First-principles data

formula; space group; system; method; remark; result; expt.
La₃Ag; P6₃/mmc; pressurized to 2 GPa; PET-MAD-S 1.6 (machine-learned potential); doubtful: it relaxed to a cell whose proportions differ from the given one's by over 8%; average volume per atom 28.3 Å³/atom; -
CaAgAs; P6₃/mmc; -; DFT-r2SCAN; doubtful: the gap is so narrow that the bands may be crossed or inverted; calculated band-gap energy 0.06 eV; -
ordered ZnS₀.₈Te₀.₂; I4̄m2; -; Stillinger-Weber (force field); -; "single-crystal elastic constant C44 23.88 GPa; Poisson's ratio (Voigt–Reuss–Hill average) 0.363; polycrystalline longitudinal sound velocity 5.263 km s⁻¹; isotropic aggregate V_S 2.443 km s⁻¹; Θ_D (elastic) 293.8 K"; -
ordered Sn₀.₅Ge₀.₅C₇; P4̄m2; +1% (001) biaxial strain; DFT-PBE; -; "E_strain 3.079 meV per atom; direction-averaged in-plane stress σ_ip (positive for tension) 6.340 GPa"; -
Cs₃Bi (caesium bismuthide); Fm3̄m; pressurized to 2 GPa; DFT (LDA); -; "G_VRH 8.32 GPa; polycrystalline Young's modulus (Hill) 22.24 GPa; single-crystal elastic constant C11 25.73 GPa; single-crystal elastic constant C12 21.25 GPa; single-crystal elastic constant C44 18.34 GPa"; -
Hf4SSe6Te; P3m1; -; PBE+D3(BJ); -; "a 3.709 angstrom; length of lattice vector c 24.52 angstrom; density 7.660 g/cm³; average distance from each atom to its closest neighbor 2.660 angstrom"; -
omeiite (OsAs2); Pnnm; -; DFT-r2SCAN; -; bulk modulus B_0 182 GPa; -
SiGe₂N₄; P2₁/m; -; PET-OMAD-S (machine-learned potential); -; average volume per atom 11.7 Å³/atom; -
tetragonal PbTiO3; P4mm; +1% biaxial strain in the (001) plane; DFT-PBEsol; -; average volume per atom 12.5 Å³/atom; unstrained PbTiO3 (P4mm): volume 12.66 Å³/atom (90 K, diffraction)
L10 FeNi; P4/mmm; ε_[110] = -1%, uniaxial; DFT-PBEsol; -; average volume per atom 10.7 Å³/atom; unstrained FeNi (P4/mmm): volume 11.49 Å³/atom (diffraction)
GeSn₂N₄; R3m; -; rev-vdW-DF2; -; heat of formation 0.19 eV per atom; -
AlB₄N₄P; R3m; (0001)-plane biaxial strain: +1.5%, cell clamped out of plane; DFT-PBE; -; "average distance from each atom to its closest neighbor 1.642 angstrom; d_min(P–first shell) 1.840 angstrom; longest P–neighbour distance in the first coordination sphere 1.973 angstrom"; -
cubic zirconium dioxide; -; -; revPBE; -; CBM effective mass 0.81 m₀; -
rock-salt lithium chloride; Fm3̄m; pressurized to 3 GPa; CHGNet 0.3.0 (machine-learned potential); -; average volume per atom 15.9 Å³/atom; LiCl (Fm-3m) at ambient pressure: volume 17.00 Å³/atom (diffraction)
Ag₆InSn; P4/mmm; -; PET-OMat-S (machine-learned potential); -; heat of formation -0.02 eV per atom; -
Ti2Ni2GeSi; Pmn21; -; DFT-r2SCAN; doubtful: the average over energy may be far from the value at the Fermi level itself, and can even change the other way; near-Fermi-level density of states (DOS, window half-width ≈ 0.4 eV) 0.449 states/eV per atom; -